Computed values

* Pb2 Se1 Te1 [Pmn21, #31]: GW (G0W0@r2SCAN) computed smallest direct gap 0.989 eV [measured: PbSe0.5Te0.5 (alloy, Fm-3m): band gap 0.3 eV (300 K, optical gap)]
* HfMn2As2 [I4/mmm]: r²SCAN volume 15 Å³/atom
* Al1 Cr5 Si4 [P4/mmm, #123]: PBEsol+SOC magnetic moment 0.8 μB/atom
* Au4 Cs6 K1 P4 Rb1 [Cm, #8]: mBEEF computed smallest direct gap 1.185 eV
* Co8 Si1 Sn3 Ti4 [R-3m, #166]: r²SCAN formation energy -0.5 eV/atom
* Ca1 Co1 Ga2 Ni1 [P42/mmc, #131]: r²SCAN computed band gap 0.0 eV
* Al1 C2 Sn1 Ti6 [Fm-3m, #225]: HISS density of states within about 0.2 eV of the Fermi level 0.442 states/eV per atom
* HfAuZn4 [F-43m]: PBEsol density of states within about 0.2 eV of the Fermi level 0.809 states/eV per atom
* CoSn [P21/c]: PBEsol mean distance from the Co site to its 13 nearest neighbours 2.839 Å
* Al4 Cd1 P4 S1 [R3m, #160]: PET-OMat-S (machine-learned potential) (remark: without LO-TO splitting) highest zone-center phonon 467 cm-1
* Co4 Si4 Ta1 Ti3 [Pmm2, #25], fixed Ti3TaCo4Al4 cell: PBEsol density of states within about 0.4 eV of the Fermi level 0.946 states/eV per atom, spin polarisation near the Fermi level -7.98 %, largest spin moment on one atom 0.567 μB
* Br2 Li4 O1 [I4/mmm, #139], ε_biax = +2% in the (110) plane, all other strains zero: revTPSS electron effective mass 0.42 m_e
* Mo1 S3 Se1 W1, two-dimensional crystal, -2% in-plane uniaxial strain perpendicular to the shortest lattice vector: HSE06 (remark: doubtful) electron affinity 4.0 eV
* Br1 N1 Pb1 Sr1 [R3m, #160]: rev-vdW-DF2 formation energy -1.0 eV/atom
* Cl1 Cs6 F1 H4 [C2/m, #12]: r2SCAN+D3(BJ) electron effective mass 0.60 m_e
* SrIr2B2 [Fddd], +3% biaxial strain in the (001) plane: PBEsol volume 16 Å³/atom [measured: unstrained SrIr2B2 (Fddd): volume 15.19 Å³/atom (diffraction)]
* C1 O2 [R-3c, #167], at 1 gigapascals: LDA computed smallest direct gap 7.145 eV
* Cd1 Mg5 [P-62m, #189]: HSE06 (remark: doubtful: it includes the strain energy of another functional's geometry) formation energy 0.0 eV/atom
* Be1 Se1 Te1 Zn1 [I-4m2, #119]: HISS computed band gap 2.9 eV
* Co1 Ni2 Pt1 [I-4m2, #119]: PBEsol+DMFT computed band gap 0.0 eV
* Mo10B4AsP [I422], -1% uniaxial strain along [100]: HSE06 computed band gap 0.0 eV
* In1 Sb1 Te2 [C2/m, #12]: SOGGA volume 36 Å³/atom
* Mg1 S1 Se4 Zn4 [R3m, #160], (10-10)-plane biaxial strain: -0.75%: r²SCAN computed smallest direct gap 2.045 eV
* C1 Ge3 Si2 [Cm, #8], at 12 gigapascals: optB88-vdW density of states within about 0.2 eV of the Fermi level 0.089 states/eV per atom
* Au2 Ge7 La4 Ni6 Si1 [I-42m, #121]: r²SCAN lattice constant a 5.996 Å, lattice constant c 19.80 Å, density 8.575 g/cm³, mean distance to the nearest neighbour 2.582 Å, shortest distance from Au to its first shell of neighbours 2.555 Å, longest distance from Au to its first shell of neighbours 2.556 Å
* C18H12Br4 [P-1, #2]: LC-ωPBE computed smallest direct gap 6.521 eV
* Mn3WO6 [R-3], -1% uniaxial strain along [11-20]: PET-OMat-S (machine-learned potential) (remark: not the ground state) volume 13 Å³/atom [measured: unstrained Mn3WO6 (R-3): volume 11.96 Å³/atom (diffraction)]
* As2 Si1 Sn1 [I-42d, #122]: LDA volume 23 Å³/atom
* Cl3 Lu1 [P63/m, #176], fixed NpCl3 cell: PBEsol+U computed band gap 4.3 eV
* Te3 Y8 [R-3m, #166], at 4 gigapascals: AM05 density of states within about 0.4 eV of the Fermi level 1.096 states/eV per atom
* Sn1 Ta1 [F-43m, #216]: MACE-MPA-0 (machine-learned potential) volume 31 Å³/atom
* Al1 Ga4 La2 Li3 [P-4m2, #115]: PET-OMat-S (machine-learned potential) elastic constant C44 36.40 GPa, Poisson's ratio (Hill average) 0.285, longitudinal speed of sound in a polycrystal 4.128 km/s, transverse speed of sound in a polycrystal 2.262 km/s, elastic Debye temperature 274.7 K